Computed values

Crystal	Symmetry	Case	Theory	Remark	Result	experiment
tetragonal Ti6InAlC2	P4/mmm	neutral vacant titanium site (site 2 of 3), supercell size: 30 atoms	PBEsol	-	average outward displacement of the defect's nearest neighbors -0.034 Å; displacement d_max of the most displaced host atom 0.089 Å	-
InAlAsSb	P3m1	neutral Sb vacancy, 36-atom cell, from the pure elements	SCAN	doubtful: it includes the strain energy of another functional's geometry	defect formation energy 3.4 eV	-
MoSi	P213	(001) surface, 4.9 Å film	r²SCAN	-	density of electronic states g(E) within roughly 0.2 eV on either side of the Fermi level 0.548 states/eV per atom	-
antifluorite Mg2Sn	Fm-3m	(111) surface, 7.8 Å film	r²SCAN	-	surface energy σ 0.5 J m⁻²	-
Au4PbSiP4	Amm2	-	WC	-	density of electronic states g(E) within roughly 0.4 eV on either side of the Fermi level 0.272 states/eV per atom	-
monoclinic BiSbSe2Te	P2/m	-	PET-OMat-S+D3(BJ) (machine-learned potential)	-	B0 36 GPa	BiSbSe2Te (alloy, R-3m): bulk modulus 46.5 GPa (high-pressure X-ray diffraction)
rhombohedral Al2InGaO6	R3	-	PBEsol	-	direction-averaged optical dielectric constant 3.995; orientationally averaged refractive index in the long-wavelength limit 1.999; refractive index difference ne − no -0.048	-
tetragonal Fe2CoNi	P4/mmm	(110) surface, 6.1 Å thick	PBEsol	-	electron work function 4.9 eV	-
tetragonal strontium titanate	-	(100) surface, 5.6 Å thick	PBE	-	valence band maximum below the vacuum level 5.4 eV	SrTiO3 (cubic perovskite, Pm-3m): ionisation energy 7.5 eV ((001) face, photoelectron spectroscopy)
trigonal FeCo2	P-3m1	(0001) surface, 12.3 Å thick	PW91	doubtful: it includes the strain energy of another functional's geometry	surface energy σ 2.2 J m⁻²	-
Ag3In2Sn	P4/mmm	Li substituting for Ag (next to 4 Ag and 8 In), 16.7% Li	AM05	-	density of electronic states g(E) within roughly 0.4 eV on either side of the Fermi level 0.326 states/eV per atom	-
cinnabar mercury telluride	-	(10-10) surface, 6.8 Å thick	PBE	-	CBM depth below vacuum 4.2 eV	HgTe (F-43m): electron affinity 5.5 eV
Sn2Si3CGe4	Imm2	In substituting for Si (site 3 of 3), 1 in 9	MACE-MPA-0 (machine-learned potential)	-	substitution energy E_sub 0.5 eV	-
tetragonal ordered InSb0.5P0.5	P-4m2	-	PBEsol	-	atomic volume 30 Å3/atom	-
orthorhombic TiNbP2	Imm2	(100) surface, 9.9 Å thick	PBEsol	doubtful: it includes the strain energy of another functional's geometry	surface energy σ 2.6 J m⁻²	-
trigonal ordered Sn0.25Ge0.75	P3m1	phosphorus replacing germanium (next to 1 Ge and 3 Sn), 1 of 27 replaced	PBEsol	-	substitution energy E_sub 0.1 eV	-